First-principles data

## WPd12In3 (space group P4/mmm), neutral Pd vacancy (site 3 of 5), 32-atom cell, from the pure elements
HSE06 hybrid DFT results
remark: doubtful: it includes the strain energy of another functional's geometry
energy of formation: 1.52 eV

## Sc₅NO₅ (100) surface (space group C2/m), t_film = 14.0 Å
SevenNet-0 (machine-learned potential) results
E_surf: 1.71 J m⁻²

## ScIr2Co (space group C2/m)
r2SCAN meta-GGA results
a-axis lattice constant: 5.621 Å
unit cell dimension b: 5.620 Å
c-axis length: 3.700 Å
crystallographic density Dx: 13.87 g/cm³
average nearest-neighbor distance: 2.715 Å
average distance between Sc and its 12 nearest neighbours: 2.747 Å

## Ba2Cu3O5 (space group C2/m), Li substituting for Cu (4-fold site), 1 in 15
r2SCAN meta-GGA results
energy of substitution: -1.22 eV

## Ti₂PBi (112̄0) surface (space group P6₃/mmc), t_film = 7.3 Å
DFT (PBEsol) results
density of electronic states g(E) within roughly 0.2 eV on either side of the Fermi level: 0.749 states/eV per atom

## orthorhombic copper germanium selenide (space group Imm2), Se-site P (next to 3 Cu and 1 Ge), 1-in-15 replacement
HSE06 hybrid DFT results
energy of substitution: 1.18 eV

## CrCo₅, (100) surface slab, ~7 Å thick ({110} of the parent cubic lattice), outermost Co replaced by Mn
DFT (PBEsol) results
remark: doubtful
workfunction: 3.97 eV

## Sc₄Ru₃Si (110) surface (space group P4/mmm), t_film = 6.9 Å
SevenNet-l3i5 (machine-learned potential) results
E_surf: 1.32 J m⁻²

## Pb₂CdSSe₂ (110) surface (space group I4mm), t_film = 11.9 Å
r²SCAN+SOC results
valence band maximum below the vacuum level: 4.60 eV

## germanium(IV) oxide (GeO₂) (space group C2/m), (001) slab, t_film = 10.5 Å
HSE06 hybrid DFT results
computed energy gap: 4.62 eV
observed: bulk GeO2 (rutile, P42/mnm): band gap 4.68 eV (10 K, optical absorption)

## ordered TiIn₀.₅Ga₀.₅ (space group P4/mmm), Ti-site Hf, 1-in-16 replacement
r2SCAN meta-GGA results
density of electronic states g(E) within roughly 0.4 eV on either side of the Fermi level: 0.670 states/eV per atom

## γ-dimagnesium silicate
SCAN results
computed largest gap near EF: 5.912 eV
computed ε(lowest unoccupied) − ε(highest occupied): 5.912 eV
observed: Mg2SiO4 (forsterite, Pnma): band gap 8.7 eV (300 K, normal-incidence specular reflectance)

## Ba₂SrTaO₆ (space group P2₁/c), Sr-site Na, 1-in-4 replacement
r2SCAN meta-GGA results
energy of substitution: 4.62 eV

## BeHg₃TeS₃ (space group Amm2)
DFT (PBEsol) results
G_Hill: 19.32 GPa
polycrystalline Young's modulus (Hill): 52.21 GPa
maximum zone-centre phonon frequency ω_max of the modelled cell: 528.9 cm⁻¹
mixing energy relative to BeHg₃Te₄ and BeHg₃S₄ in the Amm2 structure: -11.39 meV atom⁻¹
Poisson's ratio (Voigt–Reuss–Hill average): 0.351
longitudinal sound velocity vl (polycrystalline): 3.445 km/s

## Fe5Ga3 (space group Cmmm)
PET-OMat-S (machine-learned potential) results
G_Hill: 50.06 GPa
polycrystalline Young's modulus (Hill): 131.0 GPa
Poisson's ratio (Voigt–Reuss–Hill average): 0.308

## IrPtNi₂Al₄ (space group Cm), Ni-site Cu (next to 8 Al, 4 Ir, 1 Ni and 1 Pt), 1-in-8 replacement
r²SCAN+rVV10 results
energy of substitution: 0.68 eV

## ZnFePO₅ (space group P1̄), P-site As, 1-in-4 replacement
HSE06 hybrid DFT results
computed ε(lowest unoccupied) − ε(highest occupied): 3.414 eV
net μ_spin per cell: 0.000 Bohr magnetons
highest spin magnetic moment among all atomic sites: 4.115 Bohr magnetons

## Cs₂K₂ZnSb₂ (space group R3̄m), neutral Sb on the Zn site, supercell size: 28 atoms
HSE06 hybrid DFT results
computed largest gap near EF: 0.867 eV
computed ε(lowest unoccupied) − ε(highest occupied): 0.867 eV
net μ_spin per cell: 1 Bohr magnetons
highest spin magnetic moment among all atomic sites: 0.244 Bohr magnetons

## CsMgAgS₂ (space group Cmme)
MACE-MPA-0+D3(BJ) (machine-learned potential) results
E_form: -1.09 eV/atom

## Ca₂PtAu (space group P4/mmm), Au-site In, 1-in-8 replacement
HSE06 hybrid DFT results
density of electronic states g(E) within roughly 0.4 eV on either side of the Fermi level: 0.358 states/eV per atom

## VW (space group Fd3̄m), neutral vanadium on the W site, supercell size: 32 atoms
r²SCAN+SOC results
density of electronic states g(E) within roughly 0.4 eV on either side of the Fermi level: 1.023 states/eV per atom

## permingeatite (Cu₃SbSe₄), Sb-site P, 1-in-4 replacement
AM05 results
density of electronic states g(E) within roughly 0.4 eV on either side of the Fermi level: 0.325 states/eV per atom

## BaZnSn₂ (001) surface (space group Cmcm), t_film = 7.1 Å
HSE12s results
remark: doubtful: it includes the strain energy of another functional's geometry
E_surf: 0.61 J m⁻²

## MnPd₄Al₅ (space group P4/mmm)
DFT-LDA results
density of electronic states g(E) within roughly 0.2 eV on either side of the Fermi level: 0.457 states/eV per atom
degree of spin polarisation around EF: -31.00 %
highest spin magnetic moment among all atomic sites: 1.205 Bohr magnetons